rhombohedral Cd3In2Te6 in R3, rhombohedral; HSE; theoretical least direct gap: 1.45 eV
hexagonal NaMgBi in P63mc, hexagonal; HSE; theoretical least direct gap: 0.44 eV
hexagonal Na7Zn3Cl13 in P63, hexagonal; HSE; theoretical least direct gap: 5.66 eV
orthorhombic RuOsGe3 in Pbcn, orthorhombic; HSE; theoretical least direct gap: 1.16 eV; theoretical band gap with spin-orbit coupling: 1.10 eV
K3PdF5 in Pnma; HSE; theoretical least direct gap: 3.72 eV
orthorhombic K2SnO3 in Cmc21, orthorhombic; HSE; theoretical least direct gap: 3.93 eV; theoretical band gap with spin-orbit coupling: 3.93 eV
wurtzite GaSb in P63mc; HSE06+D3; theoretical least direct gap: 0.81 eV; theoretical band gap with spin-orbit coupling: 0.55 eV; density: 5.75 g/cm³; energy above competing phases: 13 meV/atom [experiment: GaSb (P63mc): band gap = 0.84 eV (nanostructure, monochromated valence EELS onset); GaSb (cubic, F-43m): density = 5.61 g/cm³]
tetragonal Cs2CuHCl6 in I4/mmm, tetragonal; HSE; theoretical least direct gap: 1.91 eV
rhombohedral HgPdCl6 in R-3, rhombohedral; HSE; theoretical least direct gap: 1.98 eV
B1 SrTe; HSE; theoretical least direct gap: 3.26 eV [experiment: smallest direct gap = 3.6 eV (optical spectroscopy)]
NaCa4Al3O9 in R-3; HSE; theoretical least direct gap: 4.60 eV
tetragonal ZnV2TeO8 in P-4, tetragonal; HSE; theoretical least direct gap: 4.72 eV
cubic ScVO4 in P-43m, cubic; r²SCAN; theoretical least direct gap: 3.55 eV [experiment: ScVO4 (I41/amd): optical gap = 3.49 eV (77 K, lowest band of the luminescence excitation spectrum)]
rhombohedral ZnSnF6 in R-3, rhombohedral; r²SCAN; theoretical least direct gap: 4.65 eV
trigonal Li2UF6 in P31m, trigonal; r²SCAN+U; theoretical least direct gap: 1.95 eV
tetragonal ZnNi(CN)4 in I-4m2, tetragonal; r²SCAN; theoretical least direct gap: 2.58 eV
tetragonal KAuPo2 in P4/mbm, tetragonal; HSE; theoretical least direct gap: 1.18 eV
PbCl2-type SnCl2; HSE; theoretical least direct gap: 4.22 eV [experiment: band gap = 3.9 eV]
HeCs2PdI6 in Fm-3m; HSE; theoretical least direct gap: 1.10 eV
cubic Ca3Y2Ti3O12 in Ia-3d, cubic; HSE; theoretical least direct gap: 5.67 eV
CsMoO2F3 in Imma; HSE; theoretical least direct gap: 5.31 eV; density: 3.93 g/cm³; energy above competing phases: -51 meV/atom [experiment: CsMoO2F3 (phase not stated): density = 4.19 g/cm³ (powder, direct density measurement)]
CsCu3O2 in P-3m1; HSE; theoretical least direct gap: 2.97 eV; density: 4.36 g/cm³; energy above competing phases: -27 meV/atom
triclinic NH4GeH2Cl in P-1, triclinic; HSE; theoretical least direct gap: 3.34 eV
α-ZrNCl in Pmmn, orthorhombic; HSE; theoretical least direct gap: 2.89 eV [experiment: ZrNCl (R-3m): smallest direct gap = 3.4 eV (at an unstated temperature, by optical absorption)]
trigonal MgSeI6 in P312, trigonal; HSE; theoretical least direct gap: 1.95 eV
monoclinic CsBiPtO3 in C2/m, monoclinic; HSE; theoretical least direct gap: 2.70 eV
orthorhombic LaCuMgSe3 in Cmcm, orthorhombic; r²SCAN+rVV10; theoretical least direct gap: 1.46 eV
trigonal BaHfV2O8 in P-3m1, trigonal; HSE; theoretical least direct gap: 4.69 eV
tetragonal AgAlSnS4 in I-4, tetragonal; HSE; theoretical least direct gap: 2.77 eV; theoretical band gap with spin-orbit coupling: 2.68 eV
monoclinic KSi2P3 in C2/c, monoclinic; HSE; theoretical least direct gap: 1.76 eV
monoclinic CsPS4 in C2/m, monoclinic; r²SCAN+rVV10; theoretical least direct gap: 2.64 eV
orthorhombic NaZnP in Pnma, orthorhombic; HSE; theoretical least direct gap: 1.94 eV; density: 3.71 g/cm³; energy above competing phases: 16 meV/atom